First-principles data

Task: estimate the PBE+U result for Mo2MnCsO8 [P-1, no. 2].
Answer: E_form -2.14 eV/atom

Task: estimate the DFT (PBE) result for NbTaB2 [P21/m, no. 11] (ordered P21/m structure with 60% unlike-atom pairs).
Answer: theoretical VBM–CBM gap 0.00 eV

Task: estimate the DFT (PBEsol) result for Pb2Co3Fe3C2 [Pmmm, no. 47].
Answer: E_form 0.23 eV/atom

Q: What does optB88-vdW give for Al8Se5S3 [Pm, no. 6] (biaxial ε∥ = +2.4%, (001) plane)?
A: The directional harmonic mean hole mass ⟨1/mh*⟩⁻¹ is 0.451 m_0.

Q: What does PET-MAD-S 1.6 (machine-learned potential) give for CsNaGeH6 [F-43m, no. 216]?
A: The longitudinal wave speed cL in a polycrystal is 3.095 km/s, the polycrystalline transverse sound velocity is 1.238 km/s and the θD^el is 165.2 K.

Q: What does DFT (PBE) give for ZrWN2 [P-3m1] (remark: doubtful)?
A: The average Fermi velocity is 3.546 10⁵ m/s.

Task: estimate the r2SCAN meta-GGA result for CdZnMg4O6 [Pm, no. 6] (+1% biaxial strain parallel to (001), zero out-of-plane strain) (remark: doubtful).
Answer: directional harmonic mean hole mass ⟨1/mh*⟩⁻¹ 1.656 m_0

Task: estimate the SevenNet-0 (machine-learned potential) result for Ta2O5 [Pmmn] (+2.4% biaxial strain in the (001) plane, other dimensions held).
Answer: strain energy per atom 25.62 meV atom⁻¹ and mean in-plane stress σ∥ (positive = tensile) 11.40 GPa

Task: estimate the DFT (PBEsol) result for W8SiCN6 [Fmm2, no. 42] (-1% strain applied along the [100] axis).
Answer: distance from carbon to the furthest atom in its first coordination sphere 2.387 Å and mean lateral strain ε_lat 0.325 %

Q: What does PET-OMat-S (machine-learned potential) give for PtNiTe2 [P-3m1] (-1.5% uniaxial strain along [1-100])?
A: The volume is 20.3 A^3/atom.

Q: What does DFT (PBE) give for NbBi2LiO6 [Pm, no. 6] (biaxial ε∥ = +3%, (010) plane)?
A: The theoretical VBM–CBM gap is 2.40 eV.

Task: estimate the DFT (PBEsol) result for Al4GaYN6 [Cm, no. 8] (biaxial ε∥ = +4.5%, (100) plane).
Answer: distance from gallium to the furthest atom in its first coordination sphere 2.068 Å and out-of-plane strain normal to (100) -6.644 %

Task: estimate the DFT (PBEsol) result for Rb3CuO2 [P21/c] (+6.75% shear strain between [100] and [010]).
Answer: average nearest-neighbour interatomic distance 2.286 Å, shortest Cu–neighbor distance in the first coordination shell 1.791 Å and distance from copper to the furthest atom in its first coordination sphere 1.801 Å

Q: What does r2SCAN meta-GGA give for a 2D form of GaInS2 (using the InGaSe2 cell parameters)?
A: The theoretical VBM–CBM gap is 1.49 eV.

Task: estimate the GFN1-xTB (tight binding) result for SnGeSi3 [R3m].
Answer: volume 24.3 A^3/atom

When NaI (Fm-3m) at ambient pressure is measured, the band gap is 5.9 eV.
Task: estimate the GW (G₀W₀@PBE) result for NaI [Fm-3m] (at 4 GPa).
Answer: theoretical smallest direct gap 6.046 eV

Q: What does HSE06@PBE give for Zn2HgCd3S6 [Cm, no. 8]?
A: The theoretical smallest direct gap is 1.882 eV.

Q: What does LAK give for Ti6ZrN7 [R-3m, no. 166]?
A: The DOS within ~0.4 eV of EF is 0.420 states/eV per atom.

Q: What does vdW-DF-C09 give for MgGaAlO4 [R3m, no. 160] (at 9 GPa)?
A: The average electron effective mass is 0.32 m_0.

Q: What does MACE-MPA-0 (machine-learned potential) give for AlGaIn2O6 [R3, no. 146] (biaxial ε∥ = +1.6%, (0001) plane)?
A: The strain energy per atom is 6.520 meV atom⁻¹ and the mean in-plane stress σ∥ (positive = tensile) is 5.737 GPa.

Q: What does PET-OMAD-S+D3(BJ) (machine-learned potential) give for BaCd2P2 [P-3m1] (+1% biaxial strain in the (11-20) plane, other dimensions held)?
A: The strain energy per atom is 2.046 meV atom⁻¹ and the mean in-plane stress σ∥ (positive = tensile) is 1.349 GPa.

Task: estimate the DFT (PBE) result for Ti3HfO8 [P-4m2, no. 115].
Answer: volume 12.3 A^3/atom

Q: What does vdW-DF-C09 give for GeSi3O8 [C2/m, no. 12]?
A: The directional harmonic mean hole mass ⟨1/mh*⟩⁻¹ is 1.242 m_0.

In experiments on SnLa3 (Pm-3m), a = 5.125 Å (diffraction).
Q: What does DFT (PBEsol) give for SnLa3 [Pm-3m, no. 221]?
A: The density is 7.355 g/cc, the average nearest-neighbour interatomic distance is 3.496 Å, the lattice constant a is 4.944 Å and the ⟨d⟩ from the La site to its 12 NNs is 3.496 Å.

Task: estimate the MS2 result for beta-SiC (remark: doubtful: it includes the strain energy of another functional's geometry).
Answer: structural energy difference relative to the Pmm2 form -1137 meV atom⁻¹

Q: What does DFT (PBEsol) give for AlGaSb2 [R3m, no. 160] (biaxial ε∥ = -2.4%, (0001) plane)?
A: The lowest zone-center optical phonon frequency (negative if imaginary) is 42.99 1/cm.

Q: What does DFT (PBE) give for CoFe3B4 [Imm2, no. 44]?
A: The volume is 8.0 A^3/atom.

Task: estimate the r2SCAN meta-GGA result for SiGe [P21, no. 4].
Answer: G_VRH 62.38 GPa, VRH-averaged elastic modulus E 146.2 GPa, Poisson's ratio from the Hill-averaged bulk and shear moduli 0.172, empirically estimated Vickers hardness 9.419 GPa and longitudinal wave speed cL in a polycrystal 6.061 km/s

Q: What does DFT (PBEsol) give for VMoN2 [P63/mmc]?
A: The DOS within ~0.2 eV of EF is 0.424 states/eV per atom.

Task: estimate the DFT (PBE) result for SrBa3O4 [Pm-3m, no. 221].
Answer: G_VRH 38.61 GPa, VRH-averaged elastic modulus E 98.29 GPa, stiffness matrix element C11 123.3 GPa, stiffness matrix element C12 46.46 GPa and stiffness matrix element C44 38.74 GPa

Task: estimate the DFT (PBEsol) result for SnGeO4 [R-3m] (remark: doubtful).
Answer: directional harmonic mean hole mass ⟨1/mh*⟩⁻¹ 3.804 m_0

Experimentally, Zr (P63/mmc) at ambient pressure has a volume of 23.28 Å³/atom (diffraction).
Q: What does EAM (force field) give for α-Zr (at 8 GPa)?
A: The volume is 21.8 A^3/atom.